Calculated properties

Compound & Symmetry & System & Method & Remark & Volume per atom [A^3/atom] & measured \\
\hline
Mn4 Pd1 Pt1 & R-3m, #166 & - & GGA-PBE & not the ground state & 17 & - \\
Sn2GeSi3N8 & Pm & +1.2% uniaxial strain along [001] & r²SCAN & - & 12 & - \\
La3Ru4Fe4B6 & Fmm2 & - & GGA-PBEsol & - & 13 & - \\
O8 Si3 Sn1 & Cmmm, #65 & - & PET-OMat-S (machine-learned potential) & - & 9 & - \\
Mg2Pb & P-3m1 & - & LDA & - & 24 & Mg2Pb (Fm-3m): volume = 26.62 Å³/atom (diffraction) \\
Ag1 Al2 Co1 & P4/mmm, #123 & spins alternating (100) planes & GGA-PBEsol & - & 14 & - \\
VAsBr & Cmmm & - & MACE-MPA-0 (machine-learned potential) & doubtful: it relaxed to a cell whose proportions differ from the given one's by over 8% & 23 & - \\
Cd1 Te2 Zn1 & R3m, #160 & - & MACE-MPA-0 (machine-learned potential) & - & 33 & - \\
bromide of Millon's base & R3m, #160 & at 2 GPa & PET-OMat-S+D3(BJ) (machine-learned potential) & - & 23 & - \\
Ba1 Cd1 F4 & R-3m, #166 & - & SevenNet-0 (machine-learned potential) & - & 17 & - \\
Hf1 O8 Zr3 & C2/m, #12 & at 16 GPa & LDA & - & 10 & - \\
SnSiO4 & F-43m & - & PW91 & - & 23 & - \\
C3 Si5 & R3m, #160 & - & PET-OMAD-S (machine-learned potential) & - & 12 & - \\
Au1 Cu1 Sn2 & P-6m2, #187 & - & GGA-PBEsol & - & 20 & - \\
antiperovskite Mn$_3$ZnC & Pm-3m, #221 & - & GGA-PBE & - & 12 & - \\
C2 Mo1 Ta1 & Imm2, #44 & - & r²SCAN & - & 11 & - \\
FeNiO2 & C2/m & -0.75% uniaxial strain along [010] & CHGNet 0.3.0 (machine-learned potential) & doubtful: it relaxed to a cell whose proportions differ from the given one's by over 8% & 10 & - \\
TaMoO4 & P-421m & - & PET-OMat-S (machine-learned potential) & doubtful: it relaxed to a cell whose proportions differ from the given one's by over 8% & 12 & - \\
InGa3AlSb5 & R3m & -2% biaxial strain in the (0001) plane & GGA-PBE & - & 30 & - \\
Ge2 Mg1 Sb4 Sn1 & Cm, #8 & - & LDA & - & 25 & - \\
S2 Se2 Sn1 W1 & P-6m2, #187 & - & vdW-DF-cx & - & 21 & - \\
Si11 Sn1 & C222, #21 & - & PET-OMat-S (machine-learned potential) & - & 16 & - \\
Cu5 Ni2 & R-3m, #166 & +1.2% biaxial strain in the (0001) plane & SevenNet-0 (machine-learned potential) & - & 12 & - \\
Al1 N2 Sc1 & P3m1, #156 & - & PBE+rVV10L & - & 12 & - \\
Ga3PAsSb & P3m1 & - & PET-OMAD-S (machine-learned potential) & - & 24 & - \\
F6 In1 Y1 & P4/mmm, #123 & -1.5% biaxial strain in the (110) plane & PET-MAD-S 1.6 (machine-learned potential) & - & 19 & - \\
Mo1 Se8 W3 & Pmm2, #25 & +2% biaxial strain in the (010) plane & PBE+D3(BJ) & - & 20 & - \\
B2 RhAl & Pm-3m & - & MACE-MPA-0 (machine-learned potential) & - & 14 & - \\
baddeleyite-type TaNO & - & - & r²SCAN & - & 11 & volume = 10.66 Å³/atom (diffraction) \\
Y3Si6N11 & P4bm & at 3 GPa & MACE-MPA-0+D3(BJ) (machine-learned potential) & - & 12 & - \\
WVO4 & P2/m & - & GGA-PBE & - & 11 & - \\
In1 N3 Sc1 Y1 & P-3m1, #164 & +0.75% biaxial strain in the (0001) plane & GGA-PBE & - & 13 & - \\